Within PBE, CsRbPdBiAs (Amm2) is found to have a mean bond length at the Rb site for 2-fold coordination of 3.508 Å.

Within rev-vdW-DF2, Si₂WGeO₈ (I-42m) is found to have a crystallographic density D_x of 4.930 g/cm³, an average nearest-neighbor distance of 1.775 Å, an a of 4.444 Å, a lattice constant c of 15.03 Å, a mean bond length at the Ge site for 4-fold coordination of 2.070 Å and a mean bond length at the W site for 4-fold coordination of 1.792 Å.

A (11-20)-oriented surface of O3-LiMoO₂ (5.5 Å film) was studied in revPBE, where its ionization potential (IP) equals 3.10 eV.

A (001)-oriented surface of Pt (6.0 Å film) was studied in WC, where its average DOS within approximately ±0.2 eV of the Fermi level equals 1.911 states/eV per atom.

Within r2SCAN, the (101) surface of TaP4 (P4/mmm) (8.1 Å film) is found to have a workfunction of 4.69 eV.

NaLiH₈N₆C₆O₈ (P1) was studied in r²SCAN+D3(BJ) (remark: doubtful: it includes the strain energy of another functional's geometry), where its enthalpy of formation equals -0.92 eV per atom.

Within PBE, a (11-20)-oriented surface of GaAlAsSb (R3m) (4.1 Å film) is found to have an electron affinity χ of 3.67 eV.

A neutral vacancy on the O sublattice (site 4 of 8) in HfGeSi₂O₈ (Pmm2) (24-atom cell, from the pure elements) was studied in PBEsol, where its formation energy E_f equals 4.85 eV.

A neutral vacancy on the O sublattice in α-AgAlO₂ (28-atom cell, from the pure elements) was studied in SevenNet-l3i5 (machine-learned potential), where its formation energy E_f equals 3.97 eV.

Within PET-OMat-S (machine-learned potential), neutral antisite Ag on the In sublattice in chalcopyrite AgInSe₂ (32-atom cell, from the pure elements) is found to have a formation energy E_f of 1.99 eV.

α-PbF₂ (Pnma) was studied in HSE06@PBE, where its calculated direct gap E_g,dir equals 5.771 eV. Experimentally, PbF2 (Fm-3m) has a band gap of 5.84 eV (298 K, reflectance).

Within r2SCAN, a (10-10)-oriented surface of Nb₂CN (R-3m) (5.4 Å film) is found to have a workfunction of 4.20 eV.

Within PBE0@PBE, a 2D slab of BN (P-6m2) (4 layers) (remark: doubtful) is found to have an ionization potential (IP) of 7.05 eV.

The (100) surface of SrAg2Sn2 (I4/mmm) (6.9 Å film) was studied in SevenNet-0 (machine-learned potential), where its surface energy per unit area equals 0.52 J/m^2.

Within r²SCAN+rVV10, a (100)-oriented surface of LaIrSi₃ (I4mm) (6.4 Å film) is found to have a workfunction of 4.09 eV.

A (010)-oriented surface of Ag₂CuSn (P2₁/m) (4.6 Å film) was studied in PBEsol, where its average DOS within approximately ±0.2 eV of the Fermi level equals 0.519 states/eV per atom.